Computed values

TiPSe<sub>3</sub> [R-3, No. 148] | PBE+D3(BJ) | V/N 21.1 A^3/atom
Li3Sb [Fm-3m] | PBEsol | lattice parameter a 6.509 Å | calculated density 3.434 g/cm3 | mean nearest-neighbour (NN) spacing 2.818 Å; vs experiment: a = 6.57 Å (β, cF16), density 3.29 g/cm³ (β)
8H-zinc sulphide [P6<sub>3</sub>mc, No. 186], (0001) plane strained biaxially by -1% | PBEsol | calculated band gap 2.12 eV; vs experiment: unstrained ZnS (8H, P63mc): band gap 3.83 eV
BiSbTe<sub>3</sub>, nanosheet, both in-plane lattice constants changed by +2% | PBEsol | mean nearest-neighbour (NN) spacing 3.058 Å | vertical distance between the top and bottom atoms 7.275 Å | shortest center-to-vertex distance in the Sb coordination polyhedron 3.009 Å | distance from Sb to its farthest first-shell neighbor 3.163 Å
KLaHf2O6 [P4/mmm] | r2SCAN | lattice parameter a 4.091 Å | c 8.268 Å | calculated density 7.572 g/cm3 | mean nearest-neighbour (NN) spacing 2.210 Å
epsilon-iron monosilicide [P2<sub>1</sub>3, No. 198], -3% [111] uniaxial strain | PBEsol | total energy per atom referenced to zero strain 12.88 meV per atom | uniaxial normal stress (compression negative) -12.95 GPa
AuAg3In4 [P3m1], +1.6% uniaxial strain along [0001] | CHGNet 0.3.0 (machine-learned potential) | V/N 22.3 A^3/atom
TeSe<sub>5</sub> [C2, No. 5], (001) plane strained biaxially by -1.2% | PBE+D3(BJ) | lattice parameter a 13.97 Å | lattice parameter b 8.081 Å | c 5.318 Å | calculated density 5.778 g/cm3 | mean nearest-neighbour (NN) spacing 2.496 Å | shortest center-to-vertex distance in the Te coordination polyhedron 2.625 Å
Gd<sub>2</sub>PdGa<sub>10</sub> [I4/mmm, No. 139] | PBE+U | formation energy from the elements -0.41 eV/atom
hcp Co [P63/mmc] | r2SCAN | V/N 10.6 A^3/atom; vs experiment: volume 11.07 Å³/atom (diffraction)
HfSe<sub>2</sub> (hafnium diselenide), nanosheet | r2SCAN | calculated band gap 1.04 eV
GeSe (germanium monoselenide), nanosheet, both in-plane lattice constants changed by +3% | HSE06 | calculated direct gap E<sub>g</sub>,dir 1.798 eV